{"formula": "GaNb3O9", "sg": "Pmc21", "case": "interstitial Co atom (Co_i)", "xc": "r2SCAN, against HSE06's band edges", "defect's deepest level, from the nearer band edge [eV]": 1.89}
{"formula": "MgZnSi2As4", "sg": "I-4", "case": "Ge at the As position (Ge_As)", "xc": "the study of a defect (r2SCAN, along one configuration coordinate)", "defect's Huang-Rhys factor": 7.1, "room-temperature width of the acceptor's emission band [eV]": 0.26}
{"formula": "ilmenite CdSnO3", "sg": "R-3", "case": "neutral O vacancy", "xc": "r2SCAN with the RPA's correction", "energy of a vacancy of O with the RPA's correction [eV]": 4.24}
{"formula": "PZT 20/80 (Pb5ZrTi4O15)", "sg": "Cmm2", "xc": "DFT-r2SCAN", "volume [Å³ per atom]": 13.4}
{"formula": "molybdenum mononitride (MoN)", "sg": "P63/mmc", "measured": "MoN (P63mc): volume = 10.01 Å³/atom (diffraction)", "xc": "DFT-PBEsol", "volume [Å³ per atom]": 9.8}
{"formula": "CaBi2Te4", "sg": "R-3m", "case": "neutral vacancy on the Te sublattice (V_Te), at the Te-rich extreme", "xc": "r2SCAN+rVV10", "formation energy [eV]": 2.09}
{"formula": "chalcopyrite cadmium silicon arsenide", "sg": "I-42d", "case": "temperature: 300, bands: hse06, doping: 18", "xc": "Boltzmann transport with scattering in proportion to the density of states (r2SCAN's bands fitted to HSE06's, without spin-orbit coupling)", "Seebeck coefficient with 10¹⁸ electrons per cm³ at 300 K, with scattering in proportion to the density of states [μV/K]": -138, "Seebeck coefficient with 10¹⁸ holes per cm³ at 300 K, with scattering in proportion to the density of states [μV/K]": 257}
{"formula": "BaSr2PbF8", "sg": "R-3m", "xc": "DFT-r2SCAN", "bulk modulus [GPa]": 70}
{"formula": "(111)-oriented Zr4Rh2N surface", "sg": "Fd-3m", "xc": "the study of adsorption in HSE06 (starting from r2SCAN's structures)", "adsorption energy of H by HSE06 [eV]": -1.199}
{"formula": "Sr3Ga3SbSi2O14", "sg": "P321", "xc": "DFT-r2SCAN", "shear modulus [GPa]": 50, "Young's modulus [GPa]": 132}
{"formula": "Pd3Ge2", "sg": "Cmcm", "case": "(130) surface", "xc": "RPBE", "adsorption energy of H by RPBE [eV]": 0.02}
{"formula": "LiV2N3", "sg": "Cmcm", "xc": "DFT-r2SCAN", "volume [Å³ per atom]": 10.1}